Simulation summary

r2SCAN+D4 gives F at the O position in montroydite (HgO) (#62) (1 out of 16) a calculated widest gap near the Fermi level of 0.806 eV and a calculated gap between filled and empty levels of 0.000 eV. Experimentally, undoped HgO (Pnma) has a band gap of 1.9 eV (powder).
PBE gives Mg3NiF8 (#10) (remark: doubtful) a calculated widest gap near the Fermi level of 1.831 eV.